{"compound": "Ba4 Cl1 H1 N2", "space_group": "R-3m, no. 166", "system": "lattice fixed to that of Sr4N2HCl", "method": "r2SCAN meta-GGA", "remark": "doubtful", "static dielectric constant": 42}
{"compound": "ilmenite-type zinc metatitanate", "space_group": "R-3, no. 148", "system": "[0001] axis strained uniaxially by +1.5%", "method": "r²SCAN+D3(BJ)-ATM", "static dielectric constant": 24, "experiment": "unstrained ZnTiO3 (R-3): static permittivity 19 (ceramic, at 10 GHz)"}
{"compound": "Al1 In1 P1 Sb1", "space_group": "Pmm2, no. 25", "system": "pressure: 3 GPa", "method": "GGA-PBEsol", "calculated minimum direct band gap [eV]": 0.388}
{"compound": "YScIn2N4", "space_group": "P4/mmm", "system": "+1.2% biaxial strain in the (001) plane", "method": "r2SCAN meta-GGA", "out-of-plane strain normal to (001) [%]": -0.890}
{"compound": "Cd2 Mn2 Se1 Te3", "space_group": "P3m1, no. 156", "system": "lattice fixed to that of Cd2Zn2SeTe3", "method": "DFT-LDA", "electronic density of states near the Fermi level (within about 0.2 eV) [states/eV per atom]": 0.317, "spin polarization near the Fermi level [%]": -82.14, "largest single-site spin moment (m_max) [μB]": 4.162}
{"compound": "Mg1 N1 Zr3", "space_group": "Pmmm, no. 47", "system": "-3.6% biaxial strain parallel to (100)", "method": "optB88-vdW", "electronic density of states near the Fermi level (within about 0.2 eV) [states/eV per atom]": 0.545}
{"compound": "NaCl-type magnesium telluride", "system": "+1% biaxial strain parallel to (001)", "method": "PBEsol on HSE06 bands+SOC", "mean mobility of electrons over crystal directions at 300 K [cm²/Vs]": 196.0, "mean electron mobility in the plane of strain at 300 K [cm²/Vs]": 220.3, "out-of-plane electron mobility at 300 K under in-plane strain [cm²/Vs]": 147.4, "hole mobility μh at 300 K (averaged over directions) [cm²/Vs]": 36.45, "average hole mobility in the strained plane at 300 K [cm²/Vs]": 38.44, "hole drift mobility perpendicular to the plane of strain (T = 300 K) [cm²/Vs]": 32.48}
{"compound": "CdSc2Ag", "space_group": "P4/mmm", "method": "SG4", "electronic density of states near the Fermi level (within about 0.2 eV) [states/eV per atom]": 0.983, "average Fermi velocity [10⁵ m/s]": 2.819}
{"compound": "Ba3Y", "space_group": "Fm-3m", "method": "GGA-PBEsol", "ρ(300 K) [μΩ·cm]": 64}
{"compound": "Ag1 Li1 O6 Ta2", "space_group": "R3, no. 146", "method": "OFR2", "CBM effective mass [m0]": 1.01}
{"compound": "lanthanum fluoride sulfide", "space_group": "R-3m, no. 166", "method": "r2SCAN meta-GGA", "atomic volume [Å³/atom]": 23, "experiment": "LaSF (P4/nmm): volume 18.96 Å³/atom (diffraction)"}
{"compound": "Ga1 Sc3 Zn2", "space_group": "P-3m1, no. 164", "system": "+1.6% biaxial strain parallel to (0001)", "method": "r2SCAN meta-GGA", "atomic volume [Å³/atom]": 19}